Simulation summary

NaLaTi2O6 (I-42m), -2.4% biaxial strain in the (100) plane by rSCAN => calculated E_gap 2.39 eV
Mo2Co2NiSi4 (P3m1) by DFT-PBE => average volume per atom 13.9 A^3/atom
Ga5Al3Se8 (P3m1), +2.25% shear strain between [1-100] and [0001] by PBE+D3(BJ) => average nearest-neighbor distance ⟨d_NN⟩ 2.467 Å, shortest Al–neighbor distance in the first coordination shell 2.457 Å, maximum distance from Al to its first-shell neighbors 2.495 Å
Mg3Sn2Se2Te3 (I4mm), at 2 GPa by PET-OMat-S (machine-learned potential) => average volume per atom 26.2 A^3/atom
ordered Sc0.5In0.25Al0.25N (Pmmm), at 15 GPa by DFT-PBEsol (remark: doubtful) => low-frequency dielectric constant 47.5
TiO2 (P3_221), in the unit cell of GeO2 by DFT-PBEsol => lowest q = 0 optical phonon frequency ν_opt (minus sign if imaginary) 112.6 1/cm, one-third of the trace of the high-frequency dielectric tensor 4.479, long-wavelength index of refraction (isotropic average) 2.116, extraordinary minus ordinary refractive index 0.098 [observed: unstrained TiO2 (phase not stated): refractive index = 2.9 (at 488 nm, 298 K); unstrained TiO2 (rutile, P42/mnm): electronic permittivity = 7 (single crystal, direction not clearly stated), size of the birefringence = 0.287 (visible)]
BaSr2TiWO8 (R3m) by hybrid DFT (HSE06) => calculated E_gap 4.86 eV
AlB2 (P6/mmm), (10-10) biaxial strain, ε_∥ = +2.25%, ε_⊥ = 0 by PET-OMAD-S (machine-learned potential) => lowest q = 0 optical phonon frequency ν_opt (minus sign if imaginary) 243.1 1/cm
ordered VSe0.5Te0.5 (C2/m) by PW91 => net spin moment 0.84 μ_B/atom
Li5TaO5 (C2/m), +1.6% axial strain in the [100] direction by optB88-vdW => calculated lowest direct band-gap energy E_dir 3.808 eV
cubic GaN, +3% axial strain in the [111] direction by Tersoff (force field) => average volume per atom 11.6 A^3/atom [observed: unstrained GaN (P63mc): volume = 11.52 Å³/atom (diffraction)]
ordered Sr0.5Ca0.5CuO2 (P4/mmm) by MACE-MPA-0 (machine-learned potential) (remark: without LO-TO splitting) => highest phonon wavenumber at q = 0 (without LO–TO splitting) 523 1/cm